Computed values

| Compound | Space group | Case | Functional | Remark | Result | measured |
|---|---|---|---|---|---|---|
| SrBiO3 | P21/c | wavelength: 580, thickness: 500, diameter: 5, bias: 0, gap: HSE06, bands: semilocal, electron mobility: 30, hole mobility: 30 | HSE06, with r²SCAN's spin-orbit correction | with an input set by hand | calculated band gap energy E_g of the photodiode material 1.10 eV | - |
| monoclinic Cu2ZnSiTeS3 | Cm | - | the Bethe-Salpeter equation for an X-ray absorption spectrum (on r²SCAN's bands) | - | Bethe–Salpeter S 1s photoabsorption cross section at the lowest-energy peak 0.23 Mb | - |
| tetragonal yttrium hafnium nitride (YHf4N4) | I4/m | - | r2SCAN | - | density ρ 11.76 g/cc; decomposition energy ΔE_d (compound minus competing phases) 77 meV/atom; atomisation energy per atom 7.16 eV atom⁻¹; electronic density of states at the Fermi level N(E_F) 0.28 per eV per atom | - |
| Dy6IrO12 | R-3 | - | HSE06 | 4f levels left out | calculated smallest direct band-gap energy E_g,dir 2.16 eV | - |
| orthorhombic sodium barium silicide (NaBaSi) | Cmcm | - | phonons alone in r²SCAN, at 300 K | - | r2SCAN electron mean free path at 300 K, including any spin-orbit correction 15.3 nm; phonon-limited electrical resistivity at 300 K 23.45 μΩ·cm | - |
| Pt2Te2Se | R-3m | - | r2SCAN | - | shear elastic modulus 20 GPa; Young's modulus E 51 GPa | - |
| spinel CdCr2O4 | Fd-3m | - | r2SCAN | - | wavenumber of the strongest IR band 452 1/cm; maximum IR mode intensity 3307 km/mol per formula unit; total IR intensity per unit volume 59.16 km/mol per Å³; strongest IR peak intensity normalized to the sum of all IR intensities 70 %; ω_max(Γ) without LO-TO splitting 691 1/cm | highest zone-centre phonon = 647 cm⁻¹ (cubic spinel, single crystal, 290 K, Raman scattering) |
| cubic rubidium palladium fluoride (Rb2PdF6) | Fm-3m | - | r2SCAN | - | volume 17 Å3/atom | volume = 17.48 Å³/atom (diffraction) |
| orthorhombic zirconium gallium carbide (Zr6GaC4) | Cmcm | - | r2SCAN | - | shear elastic modulus 122 GPa; Young's modulus E 297 GPa | - |
| orthorhombic silicon monoselenide | Cmcm | (010)-oriented surface | r2SCAN | - | surface energy σ 0.0 J/m2 | - |
| zinc-blende beryllium oxide | - | - | r²SCAN, of the electrons alone, at long wavelengths | - | birefringence magnitude 0.000; refractive index 1.720 | BeO (P63mc): size of the birefringence = 0.014 (single crystal); BeO (hexagonal, P63mc): refractive index = 1.719 (293 K) |
| monoclinic TiSi2O6 | C2/c | (110)-oriented surface | r2SCAN | - | E_vac − E_VBM 7.8 eV | - |
| tetragonal hafnium aluminum silicide (Hf4AlSi) | I422 | (211)-oriented surface | r²SCAN+rVV10 | - | surface energy σ 2.3 J/m2 | - |
| ScCoGa3 | Pnma | - | r2SCAN | - | Fermi velocity (RMS average) 3.90 10⁵ m/s; plasma frequency along the a axis 2.17 eV; plasma frequency along the b axis 4.18 eV; c-axis plasma frequency 2.65 eV | - |
| CaCdGe2As4 | I-4 | - | r2SCAN | - | volume 26 Å3/atom | - |
| trigonal AlGeSe3 | P-31m | - | HSE06 | - | calculated smallest direct band-gap energy E_g,dir 2.37 eV | - |